Task: estimate the rev-vdW-DF2 result for CrSe2 (space group P-3m1) (-3% biaxial strain in the (0001) plane).
Answer: atomic volume 19.3 Å³/atom

Task: estimate the PBEsol result for Cd₂RhV (space group Fm-3m, cubic) (remark: doubtful).
Answer: DOS within ~0.2 eV of EF 1.299 states/eV per atom and Fermi-surface average of vF 1.343 10⁵ m/s

Experimentally, Ni3TeO6 (R3) has a band gap of 2.6 eV (single crystal, optical transmittance).
Q: What does HSE06 give for Ni3TeO6 (space group R3) (spins ferromagnetic)?
A: The computed bandgap is 2.89 eV.

Q: What does PBEsol+U give for Ti₂PbBaO₆ (space group Pmm2, orthorhombic)?
A: The computed bandgap is 2.15 eV.

Task: estimate the revTPSS result for ZnGaScO₄ (space group R3m, rhombohedral).
Answer: computed Eg (direct) 2.258 eV

Task: estimate the PBE result for Ru₂Sr₂N₃F₃ (space group Fmm2, orthorhombic).
Answer: DOS within ~0.2 eV of EF 0.188 states/eV per atom

In the lab, Ge3N4 (phase not stated) shows a formation enthalpy of -15.7 kcal/mol (298 K).
Task: estimate the PBE+D3 result for beta-germanium nitride (space group P6₃/m, hexagonal).
Answer: formation energy from the elements -0.05 eV per atom

Q: What does PBEsol give for ZrSnBa₂O₆ (space group P4/mmm, tetragonal)?
A: The frequency of the lowest Γ-point optical mode (negative values denote imaginary frequencies) is 83.53 cm^-1.

Task: estimate the PBEsol result for β-tin nitride (remark: doubtful).
Answer: formation energy from the elements 0.22 eV per atom

Task: estimate the PBEsol result for Ag₃Co₃Fe₂ (space group P4mm, tetragonal).
Answer: DOS within ~0.2 eV of EF 0.789 states/eV per atom and max. atomic spin moment ms 2.947 μB

Q: What does EAM (force field) give for titanium aluminide (space group P-6m2, hexagonal)?
A: The atomic volume is 16.6 Å³/atom.

Q: What does PBE+U give for MnYKO₄ (space group Pbcm, orthorhombic)?
A: The net magnetic moment μ is 0.43 Bohr magnetons per atom.